DFT results

| Crystal | Space group | System | Functional | Result | experiment |
|---|---|---|---|---|---|
| TiSiC2 | R3m | P substituting for C (next to 3 Si and 1 Ti), 12.5% P | DFT-r2SCAN | lattice parameter along the a axis 3.255 angstrom; cell parameter along the c axis 16.47 angstrom; ⟨d_NN⟩ (dopant site, 4-fold coordination) 2.235 angstrom; per-atom volume change ΔV/V_0 7.410 % | - |
| (110)-oriented cubic aluminum antimonide surface | - | slab thickness = 4.4 Å | r2SCAN+rVV10 | conduction band minimum below the vacuum level 3.75 eV | electron affinity 3.65 eV (single crystal, (110) face, photoelectric threshold minus gap) |
| BiSbSe2Te | R3m | two-dimensional structure, 1L | HSE06@PBE | theoretical VBM–CBM gap 1.36 eV | bulk BiSbSe2Te (tetradymite solid solution, R-3m): band gap 0.3 eV (77 K, scanning tunneling spectroscopy) |
| (110)-oriented CsRbPtCl6 surface | F-43m | slab thickness = 7.4 Å | HSE06@PBE | ionization potential 7.90 eV | - |